Calculated properties

Task: estimate the r2SCAN result for TaWSi4 (space group Cmmm).
Answer: calculated density 9.467 g/cm^3, mean nearest-neighbour distance 2.648 Å, lattice constant a 4.587 Å, cell parameter along the b axis 7.958 Å, lattice parameter c 4.585 Å and mean bond length between the Ta site and its 10 nearest neighbours 2.649 Å

Q: What does PBE give for ferrite (Fe)?
A: The calculated density is 8.120 g/cm^3, the mean nearest-neighbour distance is 2.457 Å, the lattice constant a is 2.837 Å and the mean bond length between the Fe site and its 8 nearest neighbours is 2.457 Å.
In experiments on it, the density is 7.874 g/cm³ (at STP) and a = 2.866 Å (bcc, powder XRD).

Q: What does PBE give for tapiolite FeTa2O6?
A: The calculated density is 7.995 g/cm^3, the mean nearest-neighbour distance is 2.009 Å, the lattice constant a is 4.833 Å, the lattice parameter c is 9.137 Å and the mean bond length between the Fe site and its 6 nearest neighbours is 2.141 Å.
Measurements on it find a density of 8.13 g/cm³ (tapiolite, calculated from cell for ideal composition, X-ray density) and a = 4.745, c = 9.21 Å (tapiolite, single crystal, natural mineral).

Task: estimate the PBEsol result for tetragonal Ca2TiNiO6 (space group No. 123).
Answer: calculated density 4.422 g/cm^3, mean nearest-neighbour distance 2.009 Å, lattice constant a 5.262 Å, lattice parameter c 3.834 Å and mean bond length between the Ni site and its 6 nearest neighbours 1.851 Å

Task: estimate the PBE+D3(BJ) result for TaSnTe4 (space group P2/m).
Answer: calculated density 7.662 g/cm^3, mean nearest-neighbour distance 2.819 Å, lattice constant a 6.285 Å, cell parameter along the b axis 3.768 Å, lattice parameter c 7.426 Å and conventional-cell β 93.41 °

Task: estimate the PBEsol result for trigonal Zn5HgS6 (space group No. 156).
Answer: calculated density 4.947 g/cm^3, mean nearest-neighbour distance 2.334 Å, lattice constant a 3.829 Å, lattice parameter c 19.03 Å and mean bond length between the Zn site and its 4 nearest neighbours 2.332 Å

Task: estimate the PBE result for trigonal In3Al3B2N8 (space group No. 156).
Answer: calculated density 5.082 g/cm^3, mean nearest-neighbour distance 1.820 Å, lattice constant a 3.168 Å, lattice parameter c 21.01 Å and mean bond length between the Al site and its 4 nearest neighbours 1.920 Å

Q: What does PBEsol give for MgHg2ZnTe4 (space group Pmm2)?
A: The calculated density is 6.383 g/cm^3, the mean nearest-neighbour distance is 2.745 Å, the lattice constant a is 4.505 Å, the cell parameter along the b axis is 4.518 Å, the lattice parameter c is 12.80 Å and the mean bond length between the Te site and its 4 nearest neighbours is 2.767 Å.

Q: What does r2SCAN give for tetragonal NaSr2SiBr (space group No. 99)?
A: The calculated density is 2.336 g/cm^3, the mean nearest-neighbour distance is 2.995 Å, the lattice constant a is 6.157 Å, the lattice parameter c is 5.742 Å and the mean bond length between the Br site and its 4 nearest neighbours is 3.200 Å.

Q: What does PBEsol give for tetragonal perovskite SrRuO3 (space group No. 140) (pressure: 5 GPa)?
A: The calculated density is 6.788 g/cm^3, the mean nearest-neighbour distance is 2.066 Å and the minimum distance from Ru to any other atom is 1.955 Å.
Experimentally, SrRuO3 (orthorhombic, Pnma) at ambient pressure has a density of 6.484 g/cm³.

Task: estimate the PBE result for tetragonal Fe3Co3Ni4 (space group No. 99).
Answer: calculated density 8.625 g/cm^3, mean nearest-neighbour distance 2.486 Å, lattice constant a 2.496 Å, lattice parameter c 17.90 Å and mean bond length between the Fe site and its 12 nearest neighbours 2.520 Å

Q: What does PBEsol give for cubic Au4OS (space group No. 215)?
A: The calculated density is 11.52 g/cm^3, the mean nearest-neighbour distance is 2.083 Å, the lattice constant a is 4.939 Å and the mean bond length between the Au site and its 2 nearest neighbours is 2.138 Å.